Calculated properties

- RaIrB [Cmce]: r2SCAN atomic volume 22.8 A^3/atom
- orthorhombic PaNpCo2 [P2221]: r²SCAN, from the Fermi surface directionally averaged Drude plasma energy 1.31 eV
- trigonal ZrTa2Tc2Os [P-3m1]: phonons alone in r²SCAN, at 300 K electronic mean free path ℓ at T = 300 K calculated with r²SCAN 42.3 nm
- monoclinic BaPb2S3 [C2/m]: r²SCAN+rVV10 energy relative to the most stable decomposition products 16 meV per atom
- trigonal InGa3Se2S2 [P3m1]: r2SCAN calculated Kane energy at the minimum direct band gap 2.74 eV, calculated blueshift of the optical absorption onset from the electronic band gap 0.49 eV
- tetragonal LaTeCl [P4/nmm]: HSE06+D3 calculated bandgap 1.04 eV
- KBF4 [I-42m]: PBEsol enthalpy of formation -3.04 eV per atom; vs observed: KBF4 (Pnma): formation enthalpy = -1884 kJ/mol, or -3.254 eV/atom (298 K, solution calorimetry in hydrofluoric acid)
- rhombohedral Sc2B [R-3m]: r2SCAN (remark: the magnetic order is undecided) net magnetic moment μ 0.18 μB per atom
- tetragonal SrTiN2 [P4/nmm]: PBEsol PBEsol (∂P/∂T)_V at 300 K 2.98 MPa/K, absolute value of the mean linear thermal expansion coefficient at 300 K (PBEsol) 7.9 ×10⁻⁶ K⁻¹
- tetragonal KSr2Cl5 [I4/mcm]: r²SCAN+rVV10 maximum phonon frequency ω_max at the Gamma point (no NAC) 235 cm-1, frequency ω of the phonon with the highest Raman intensity 186 cm-1, Raman scattering efficiency of the strongest peak above 50 cm⁻¹ 24.0 10⁻⁹ per cm and steradian, total Raman dS/dΩ (non-LO modes with ω > 50 cm⁻¹) 49.4 10⁻⁹ per cm and steradian, Raman peak area ratio A_strongest/A_total for non-LO modes above 50 cm⁻¹ 49 %
- monoclinic KAu(IO3)4 [C2]: r2SCAN hydrostatic piezoelectric strain constant 19.0 pC/N, minimum principal strain per unit electric field along the polar axis 5.8 pC/N, highest piezoelectric charge constant in shear 34.7 pC/N, maximum thickness-shear mode (TSM) coupling k² 14.1 %
- PbGe2Br3Cl3 [P31m]: r²SCAN+rVV10 (remark: without LO-TO splitting) highest phonon wavenumber at q = 0 (without LO–TO splitting) 206 cm-1
- triclinic Sr2C7P [P-1]: r2SCAN atomic volume 15.6 A^3/atom
- Rb2KAu3As2 [R-3m], temperature: 600, bands: hse06, doping: 20: Boltzmann transport with scattering in proportion to the density of states (r²SCAN's bands fitted to HSE06's, with spin-orbit coupling) Seebeck coefficient at 600 K and an electron concentration of 10²⁰ cm⁻³ with a scattering rate proportional to the density of states -63 μV/K, thermoelectric power for 10²⁰ holes/cm³ at 600 K in the DOS scattering model 265 μV/K
- tetragonal CsVWO6 [P41]: r2SCAN static dielectric constant κ 65.8
- orthorhombic LaSi (lanthanum monosilicide) [Cmcm]: r2SCAN enthalpy of formation -0.81 eV per atom; vs observed: LaSi (Pnma): formation enthalpy = -130 kJ/mol (298 K)
- orthorhombic CdIn2Te2 [Cmc21]: r²SCAN+rVV10 enthalpy of formation -0.26 eV per atom
- tetragonal HfTi2Ru3 [P4/mmm]: r2SCAN enthalpy of formation -0.82 eV per atom
- hexagonal Cs3OBr [P63/mmc]: r²SCAN+rVV10 calculated Kane energy at the minimum direct band gap 0.28 eV
- KBiTeS [R3m]: vdW-DF3-opt2 calculated bandgap 1.37 eV
- Ba2Sb2HF [Pm]: r²SCAN+rVV10 net magnetic moment μ 0.00 μB per atom
- GaB2F7 [P1]: r²SCAN+D4 enthalpy of formation -2.77 eV per atom
- orthorhombic silicon(IV) sulfide, gap: G0W0: the Bethe-Salpeter equation (on r²SCAN's bands, from G0W0's gap) calculated excitation energy of the lowest bright exciton (using the G0W0 quasiparticle gap) 5.17 eV
- O3-NaTiS2 [R-3m]: r2SCAN atomic volume 18.5 A^3/atom; vs observed: volume = 17.87 Å³/atom (diffraction)